DFT results

crystal, space group, theory, result, experiment
Fe11WLa, "Imm2, #44", r2SCAN, J_s 1.71 T; spin polarization at the Fermi level -6 %, -
ScFe4B4, P21/m, r2SCAN, J_s 0.48 T; spin polarization at the Fermi level -33 %, -
La5Sc4Ag4, I4/m, r2SCAN, J_s 0.096 T; spin polarization at the Fermi level -17 %, -
UCuLi2S4, "P2/m, #10", r2SCAN, J_s 0.079 T; spin polarization at the Fermi level 96 %, -
europium hydride chloride, "P4/nmm, #129", r2SCAN, J_s 1.46 T, -
AgMo3O14P2, "P21/m, #11", r2SCAN+U, J_s 0.045 T, -
Ta4AmO11, "P6322, #182", r2SCAN, J_s 0.39 T; spin polarization at the Fermi level 61 %, -
Pd4NiCr, "C2/m, #12", r2SCAN, J_s 0.19 T; spin polarization at the Fermi level -24 %, -
BaEuCN2Br2, "Cm, #8", r2SCAN, J_s 0.47 T, -
Ga3La3Si, "Imm2, #44", r2SCAN, J_s 0.068 T; spin polarization at the Fermi level 32 %, -
Al3NpB4O12, "C2, #5", r2SCAN, J_s 0.25 T, -
Mg2CdPuO6, R3, r2SCAN+U, J_s 0.19 T, -
NiY3Si3, "C2/m, #12", r2SCAN, J_s 0.020 T; spin polarization at the Fermi level -22 %, -
PtNi3Co3, "P63/m, #176", r2SCAN, J_s 1.23 T; spin polarization at the Fermi level -68 %, -
NiFe5Ta6, "Immm, #71", r2SCAN, J_s 0.31 T; spin polarization at the Fermi level 54 %, -
Fe4CoSiB2, I4/mcm, r2SCAN, J_s 1.52 T; spin polarization at the Fermi level -54 %, "Fe4CoSiB2 (alloy, tetragonal Cr5B3 type, I4/mcm): saturation moment per atom 0.905 μB (5 K, SQUID magnetometry)"
FeMn4Ti5, "P4/mmm, #123", r2SCAN, J_s 0.34 T; spin polarization at the Fermi level -63 %, -
ZnAmPO, "R-3m, #166", r2SCAN, J_s 1.01 T; spin polarization at the Fermi level 100 %, -
ZnNi2, "P2/m, #10", r2SCAN, J_s 0.22 T; spin polarization at the Fermi level -56 %, -
CrV5, "Cmmm, #65", r2SCAN, J_s 0.18 T; spin polarization at the Fermi level 3 %, -
Zr3LaBa4O12, "Im-3m, #229", r2SCAN, J_s 0.037 T; spin polarization at the Fermi level -92 %, -
Np3YCs4S8, "R-3m, #166", r2SCAN+rVV10, J_s 0.29 T, -
VMnIr6, P4/mmm, r2SCAN, J_s 0.32 T; spin polarization at the Fermi level 43 %, -
Ni4Mn4GeSi3, "Pm, #6", r2SCAN, J_s 0.98 T; spin polarization at the Fermi level -24 %, -
Mn6NiGaN2, Fm-3m, r2SCAN, J_s 2.03 T; spin polarization at the Fermi level -28 %, -
TiMn7Ca7SrO22, "Cm, #8", r2SCAN+U, J_s 0.46 T; spin polarization at the Fermi level 100 %, -
PtBa4As, "I4/mcm, #140", r2SCAN, J_s 0.022 T; spin polarization at the Fermi level 32 %, -
Sn6Sc5Y5, "Amm2, #38", r2SCAN, J_s 0.037 T; spin polarization at the Fermi level 14 %, -
Y2Ni4Ga3Ge, P-4m2, r2SCAN, J_s 0.051 T; spin polarization at the Fermi level 2 %, -
TcAg6F12, "R-3, #148", r2SCAN, J_s 0.041 T; spin polarization at the Fermi level 100 %, -
Mo2MnBa3O9, "C2, #5", r2SCAN+U, J_s 0.17 T, -
AgCr2PaO8, I-4m2, r2SCAN, J_s 0.15 T, -